Simulation summary

Q: What does r2SCAN+D4 give for CuHS (Pmn21)?
A: The minimum energy spacing between the highest and second-highest valence bands near the band edge is 1.07 eV, the hole effective mass in the lightest direction is 0.22 mₑ, the effective hole mass m_h* along the direction of largest mass is 2.50 mₑ, the energy separation between the highest and second-highest valence bands at the VBM k-point is 1.16 eV and the avg. intralayer electron eff. mass is 0.26 mₑ.

Task: estimate the r2SCAN+D4 result for BI3 (P63/mmc).
Answer: minimum energy spacing between the highest and second-highest valence bands near the band edge 0.58 eV, hole effective mass in the lightest direction 0.87 mₑ, effective hole mass m_h* along the direction of largest mass 4.06 mₑ, energy separation between the highest and second-highest valence bands at the VBM k-point 0.71 eV and limited electron DOS mass 2.62 mₑ

Task: estimate the r2SCAN+U result for alpha-Fe2O3.
Answer: minimum energy spacing between the highest and second-highest valence bands near the band edge 0.15 eV, hole effective mass in the lightest direction 1.63 mₑ, effective hole mass m_h* along the direction of largest mass 2.34 mₑ and energy separation between the highest and second-highest valence bands at the VBM k-point 0.60 eV

Task: estimate the r2SCAN+D4 result for HgCuSBr (Pmc21).
Answer: minimum energy spacing between the highest and second-highest valence bands near the band edge 0.00 eV, hole effective mass in the lightest direction 0.43 mₑ, effective hole mass m_h* along the direction of largest mass 17.34 mₑ, energy separation between the highest and second-highest valence bands at the VBM k-point 0.07 eV, in-plane hole effective mass anisotropy (max/min) 12.0 and hole effective mass along the lightest in-plane direction 0.43 mₑ

Q: What does r2SCAN+U give for NiAl2O4 (Imma)?
A: The minimum energy spacing between the highest and second-highest valence bands near the band edge is 0.19 eV, the hole effective mass in the lightest direction is 0.62 mₑ, the energy separation between the highest and second-highest valence bands at the VBM k-point is 0.39 eV, the energy separation between the CBM and the opposite-spin conduction band edge is 0.00 eV and the depth of the highest opposite-spin valence state below the valence band maximum is 0.00 eV.

Task: estimate the r2SCAN+D4 result for IBr (Cmcm).
Answer: minimum energy spacing between the highest and second-highest valence bands near the band edge 0.64 eV, hole effective mass in the lightest direction 0.66 mₑ, effective hole mass m_h* along the direction of largest mass 9.32 mₑ, energy separation between the highest and second-highest valence bands at the VBM k-point 0.88 eV, energy separation between the CBM and the opposite-spin conduction band edge 0.00 eV and depth of the highest opposite-spin valence state below the valence band maximum 0.00 eV

Task: estimate the r2SCAN+D4 result for 3R-MoS2.
Answer: minimum energy spacing between the highest and second-highest valence bands near the band edge 2.19 eV, hole effective mass in the lightest direction 0.72 mₑ, effective hole mass m_h* along the direction of largest mass 0.87 mₑ, energy separation between the highest and second-highest valence bands at the VBM k-point 2.37 eV and avg. intralayer electron eff. mass 0.50 mₑ
In experiments on MoS2 (2H, P63/mmc), the hole mass is 0.8 m_e (in the basal plane, 20 K, ARPES).

Task: estimate the r2SCAN+D4 result for Li3O2H2I (Pmmn).
Answer: minimum energy spacing between the highest and second-highest valence bands near the band edge 0.00 eV, hole effective mass in the lightest direction 0.29 mₑ, energy separation between the highest and second-highest valence bands at the VBM k-point 0.03 eV, in-plane hole effective mass anisotropy (max/min) 174.1 and hole effective mass along the lightest in-plane direction 0.29 mₑ